According to r2SCAN, at 300 K with vibrations, Ga7Fe16Sc6Si [Fm-3m, #225] has a phonon-corrected volume V at 300 K from the r2SCAN meta-GGA of 14.91 A^3/atom.

At the vdW-DF-cx level, PaTe [Cmcm, #63] shows a formation energy from the elements of -0.6 eV per atom.

According to r2SCAN, of the electrons alone, at long wavelengths, Al7O23P5 [C2, #5] has a double refraction of 0.009.

At the r2SCAN meta-GGA level, OsRu2Re3B9 [P-62m, #189] shows an incompressibility of 344 GPa.

At the r2SCAN meta-GGA level, ZnCa2As2 [Pm, #6] shows a magnetization M of 0.0 μB per atom.

At the perturbation theory (r2SCAN) level, In2GaAlSiTe4 [P1] (temperature: 600, bands: hse06, carriers: electrons, doping: 19) shows an ε∞ (AMSET input) of 9.4.

According to HSE06 hybrid DFT, V4Ta2O9 [P-3c1, #165] has a theoretical min. direct gap of 2.28 eV and a theoretical band-gap energy (incl. SOC) of 2.15 eV.

At the r2SCAN+rVV10 level, Tc3Mo2Nb [P-3m1, #164] shows a mean atomic volume of 15 A^3/atom.

According to HSE06+D3, IrYSe3 [Pnma, #62] has a theoretical band-gap energy of 1.2 eV.

At the r2SCAN meta-GGA level, Y4Si3H4Br4F10 [P-1, #2] shows a formation energy from the elements of -2.7 eV per atom.

At the r2SCAN meta-GGA level, Zn2NdSi2 [I4/mmm, #139] shows a G of 33 GPa and a modulus of elasticity of 88 GPa.

At the r2SCAN meta-GGA level, Mo3Hf2Si [R-3m, #166] shows a density of 10.85 g/cm³, an energy above the lowest-energy combination of other phases of 110 meV/atom, an atomisation energy per atom of 6.06 eV per atom and an electronic DOS g(EF) of 0.74 per eV per atom.

At the r2SCAN+D4 level, Zr2TeO6 [P21/c] shows a mean atomic volume of 13 A^3/atom.

At the r2SCAN meta-GGA level, GaFeN2 [Pna21, #33] shows a magnetization M of 0.0 μB per atom.

According to r2SCAN meta-GGA, the (42-1) facet of ULu2O6 [C2/c, #15] has a VBM depth below vacuum of 6.3 eV.

According to r2SCAN meta-GGA, Mo3HfO8 [P3m1, #156] has a formation energy from the elements of -2.5 eV per atom.

According to HSE06 hybrid DFT, molybdenum(III) oxide [R-3c, #167] has a formation energy from the elements of -1.7 eV per atom.

At the r2SCAN meta-GGA level, Cu3Li4Ge2C6 [P3, #143] shows a mean atomic volume of 13 A^3/atom.

According to r2SCAN meta-GGA, Nb4Ta3Hf [Im-3m, #229] has a logarithmic moment ω_log of the Eliashberg spectral function at the r2SCAN level of 11.6 meV, a defect-free London length λL with the r2SCAN functional of 40 nm, a clean-limit coherence length (r2SCAN) of 16 nm, a relative spread of the superconducting gap Δk across the Fermi surface in r2SCAN of 19 %, an electron–phonon coupling constant times mean square phonon energy in r2SCAN of 285 meV² and a clean-limit depairing current density of 397 MA/cm².

At the r2SCAN+rVV10 level, the (001) facet of thulium disulfide [P4/nmm, #129] shows a work function φ of 5.5 eV.

At the r2SCAN+rVV10 level, CaGe2S2 [P-3m1, #164] shows a G of 31 GPa and a modulus of elasticity of 79 GPa.

At the DD-RSH-CAM with spin-orbit coupling level, LiGe2Br5 [Imm2, #44] shows a theoretical band-gap energy of 3.3 eV.

At the r2SCAN, quasi-harmonic to first order level, h-magnesium oxide [P63/mmc, #194] shows a r2SCAN-calculated average linear thermal expansivity at T = 300 K of 8.4 ×10⁻⁶ K⁻¹, a r2SCAN average linear TEC in the range 300–1000 K of 10.6 ×10⁻⁶ K⁻¹, a thermodynamic Gruneisen parameter γth at T = 300 K from the r2SCAN meta-GGA of 1.22 and an αV BT (300 K, r²SCAN) of 3.32 MPa/K. Experiment gives MgO (Fm-3m) a linear thermal expansion coefficient of 11 10⁻⁶/K (polycrystal, 293 K) and a Grüneisen parameter of 1.52 (295 K, from measured expansion).

At the r2SCAN meta-GGA level, In4As3Se [I-42m] shows a r2SCAN resistivity of a square wire of width 8 nm at 300 K, including any spin-orbit correction of 65.9 uOhm cm, a Drude relaxation time at 300 K of 11.3 fs, a phonon contribution to the resistivity at 77 K from Ziman's formula with the r2SCAN functional and any spin-orbit coupling (SOC) correction of 7.07 uOhm cm, an intraband plasma energy at the r2SCAN level of 3.51 eV, a phonon-limited TCR at 300 K (r2SCAN, including any SOC correction) of 0.348 % per K and a r2SCAN electrical resistivity anisotropy ratio (max/min, including any SOC correction) of 1.13.

At the r2SCAN meta-GGA level, MoNb3B8 [P6/mmm, #191] shows a G of 188 GPa and a modulus of elasticity of 467 GPa.

According to r2SCAN meta-GGA, TiRuO4 [Cmmm] has a mean atomic volume of 11 A^3/atom.

According to r2SCAN+rVV10, TiCaCl6 [R-3, #148] has a magnetization M of 0.0 μB per atom.

At the G₀W₀@r2SCAN (with r2SCAN's spin-orbit coupling added) level, BaGe2Te5 [R32] shows a theoretical lowest direct G₀W₀ quasiparticle gap including SOC of 1.45 eV and a theoretical difference between the direct and fundamental band gaps (G0W0+SOC) of 0.10 eV.

At the r2SCAN0 level, ZrLu2O5 [Cmc21, #36] (remark: without LO-TO splitting) shows a highest-frequency Γ mode without LO–TO splitting of 713 cm-1.

At the r2SCAN meta-GGA level, NiLaGe2Si [I4mm, #107] shows a mean atomic volume of 18 A^3/atom.

At the r2SCAN meta-GGA level, CaYCu2O4 [I4/mmm] shows a lowest principal plasma energy of 1.55 eV, an ωp,mid/ωp,max (principal values) of 1, an α_sol (flat surface) of 59 %, a light transmittance τv of a layer of thickness 10 nm under daylight illumination of 84 %, a localized surface plasmon resonance quality factor −ε1/ε2 at 633 nm of 0.00 and an optical reflectance for 633 nm light of 8 %.

According to r2SCAN+rVV10, rock-salt SrTe [Fm-3m] has a mean atomic volume of 37 A^3/atom.